Computed values

formula & space group & system & method & magnetic moment per atom [μ_B/atom] & expt. \\
\hline
cubic RhFeMnGe & F-43m & (111)-plane biaxial strain: -2.4%, cell clamped out of plane & r2SCAN & 1.03 & - \\
orthorhombic PuSi & Pnma & - & HSE06 & 2.94 & saturation moment per atom 0.165 μB (saturation magnetisation) \\
orthorhombic CoRhRu & Pmm2 & - & PBEsol & 0.51 & - \\
orthorhombic TiHf2O5 & Cmc21 & pressurized to 6 GPa & HSE06 & 0.25 & - \\
tetragonal Co4TaNb3 & P4/mmm & - & PBEsol & 0.84 & - \\
orthorhombic Al4PdNiMn2 & Pmmm & - & PBEsol & 0.50 & - \\
monoclinic Ir3Fe2 & C2/m & FM configuration & WC & 0.98 & - \\
WMn4 & I4/m & - & BEEF-vdW & 0.98 & - \\